{"formula": "Ag3AsO4 (silver arsenate)", "sg": "I-42m, No. 121", "xc": "r2SCAN+rVV10", "total magnetic moment per atom [Bohr magnetons per atom]": 0.0}
{"formula": "CdNa2S2", "sg": "Pbcn, No. 60", "case": "element: Na, temperature: 600, vacancies: 2", "xc": "PET-MAD, by classical dynamics", "log σ_ion (or upper bound) for Na from uMLIP MD at T = 600 K and 2% Na-site vacancy concentration [S/cm]": -0.58, "Na diffusion activation energy E_a (2% of Na sites vacant, MD with a universal MLIP) [eV]": 0.29}
{"formula": "MnTeO4", "sg": "I4_1md, No. 109", "xc": "PBE+U", "maximum on-site magnetic moment [Bohr magnetons]": 3.91, "saturation magnetisation μ_0M_s [T]": 0.73, "magnitude of the spin polarization at the Fermi level [%]": 39, "energy gain of the FM state over the most stable alternative spin configuration [meV per magnetic atom]": 7}
{"formula": "ordered Cs0.5Li0.5Cl", "sg": "P-4m2, No. 115", "xc": "r2SCAN+rVV10", "density ρ [g/cm^3]": 3.24, "decomposition energy ΔE_d (compound minus competing phases) [meV per atom]": 21, "E_coh per atom [eV/atom]": 3.47}
{"formula": "IrNbSi", "sg": "F-43m, No. 216", "xc": "PBE", "formation energy from the elements [eV/atom]": -0.7}
{"formula": "AgCuS", "sg": "P212121", "xc": "the learned potential PET-MAD, at its own relaxed structure and not DFT's", "equilibrium volume V_0 from a machine-learned potential [Å^3/atom]": 17.34, "ML-potential formation energy E_form [eV/atom]": -0.150, "energy above competing phases from a machine-learned potential [meV per atom]": 33, "lab value": "AgCuS (Pmc21): volume 17.63 Å³/atom (120 K, diffraction)"}
{"formula": "CuO (cupric oxide)", "sg": "C2/c, No. 15", "xc": "a learned potential, on a structure that the potential relaxed and DFT didn't", "MLIP-relaxed volume (no DFT relaxation) [Å^3/atom]": 9.62, "MLFF formation energy E_form of the MLFF-optimised structure without DFT re-optimisation [eV/atom]": -0.686, "energy relative to competing phases from a machine-learning potential, on a geometry optimized with the potential but not with DFT [meV per atom]": 78, "lab value": "CuO (Cc): volume 10.19 Å³/atom (diffraction); CuO (monoclinic, C2/c): formation enthalpy -155.2 kJ/mol (298 K)"}
{"formula": "Lu3B2C3", "sg": "Cmcm", "xc": "r2SCAN", "formation energy from the elements [eV/atom]": -0.6}